Within GGA-PBEsol, Hg$_{2}$BeSTe$_{2}$ (Imm2, No. 44) is found to have a volume of 26.8 Å³/atom. Within GGA-PBEsol, Sr$_{2}$N (R-3m, No. 166) (+0.5% uniaxial strain along [0001]) is found to have a volume of 28.8 Å³/atom. MoFeP2 (P-3m1) was studied in SCAN, where its volume equals 13.0 Å³/atom. TiMoCoAl (Pmmm, No. 47) (+3% biaxial strain in the (010) plane) was studied in r2SCAN+rVV10, where its volume equals 14.2 Å³/atom. Within GGA-PBEsol, Fe7Ru (P-6m2) (at 16 GPa) is found to have a volume of 9.9 Å³/atom. LaY$_{4}$N$_{5}$ (R-3m, No. 166) was studied in GGA-PBE, where its volume equals 15.5 Å³/atom. Within MACE-MPA-0+D3(BJ) (machine-learned potential), InGa$_{2}$AlS$_{6}$ (Cm, No. 8) is found to have a volume of 20.1 Å³/atom. In the lab, BiFeO3 (R3c) at ambient pressure shows a volume of 12.36 Å³/atom (296 K, diffraction). Within PBEsol+U, rhombohedral BiFeO$_{3}$ (R3c, No. 161) (at 4.5 GPa) is found to have a volume of 11.7 Å³/atom. MoAl$_{2}$ (I4/mmm, No. 139) was studied in SevenNet-0 (machine-learned potential), where its volume equals 15.4 Å³/atom. Within optB88-vdW, RuIrGeSi (P4mm) (-0.5% biaxial strain in the (001) plane) is found to have a volume of 14.1 Å³/atom. Within r2SCAN meta-GGA, SnGeSi$_{2}$O$_{8}$ (P1, No. 1) (+3% biaxial strain in the (001) plane) is found to have a volume of 17.5 Å³/atom. AlB$_{7}$N$_{8}$ (Imm2, No. 44) was studied in DFT-LDA, where its volume equals 9.1 Å³/atom. Pd6SiGe2 (P-6) was studied in PET-OMat-S (machine-learned potential), where its volume equals 15.1 Å³/atom. Within GGA-PBEsol, CsHfBr$_{3}$ (P6$_{3}$/mmc, No. 194) is found to have a volume of 31.2 Å³/atom. Within MACE-MPA-0+D3(BJ) (machine-learned potential), ordered WS$_{1.25}$Te$_{0.75}$ (Cm, No. 8) is found to have a volume of 20.1 Å³/atom. ordered Ge$_{0.2}$Si$_{0.8}$C (R3m, No. 160) was studied in SevenNet-l3i5 (machine-learned potential), where its volume equals 10.8 Å³/atom. Within GGA-PBEsol, TaNbN (P4/nmm, No. 129) (+2% biaxial strain in the (110) plane) is found to have a volume of 13.2 Å³/atom. Within MACE-MPA-0 (machine-learned potential), RbAu$_{3}$S$_{2}$ (C2/m, No. 12) is found to have a volume of 30.2 Å³/atom. Within PBE+D3(BJ), MoPtS$_{4}$ (P-6m2, No. 187) is found to have a volume of 17.9 Å³/atom. PbZnSeTe (R3m) (at 2 GPa) was studied in GGA-PBE, where its volume equals 25.8 Å³/atom. Within PBE+D3(BJ), HgGaS$_{2}$ (P-6m2, No. 187) is found to have a volume of 25.1 Å³/atom. Within DFT-LDA, Pb$_{2}$ZnF$_{6}$ (Immm, No. 71) is found to have a volume of 14.2 Å³/atom. TaNbCN (R3m, No. 160) was studied in DFT-LDA, where its volume equals 10.7 Å³/atom. In the lab, unstrained LuAuGe (P63mc) shows a volume of 19.68 Å³/atom (diffraction). LuAuGe (P6$_{3}$mc, No. 186) (+0.5% uniaxial strain along [0001]) was studied in GGA-PBE, where its volume equals 20.5 Å³/atom.